Within PBEsol+D3(BJ), Be2 Pb1 Sb4 Sn1 (#82) is found to have a density of states within about 0.4 eV of the Fermi energy of 0.125 states/eV per atom. Mg2 N4 Ta1 Zr1 (#10) was studied in SevenNet-0 (machine-learned potential), where its cell volume per atom equals 11 Å³ per atom. Within LDA (VWN), ordered NbW0.5Mo0.5 (#12) is found to have a calculated energy band gap of 0.0 eV. Within PBEsol, ordered Al0.5Ga1.5Se3 (#8) is found to have an average high-frequency dielectric constant of 6.034 and a long-wavelength index of refraction (isotropic average) of 2.457. Within PBEsol, monoclinic BaPbO3 (C2/m) (on the lattice of SrPbO3) is found to have a calculated energy band gap of 1.1 eV. Within HISS, Se2 Te2 V1 Zr1 (#156) is found to have a calculated energy band gap of 0.0 eV. ZrNiSi (P63mc) (on the lattice of TiNiSi) was studied in HSE06, where its density of states within about 0.2 eV of the Fermi energy equals 0.176 states/eV per atom. Within PBEsol, Pd1 Ti1 (#129) is found to have a cell volume per atom of 15 Å³ per atom. Experiment gives Pd1 Ti1 (Pm-3m) a volume of 16.08 Å³/atom (diffraction).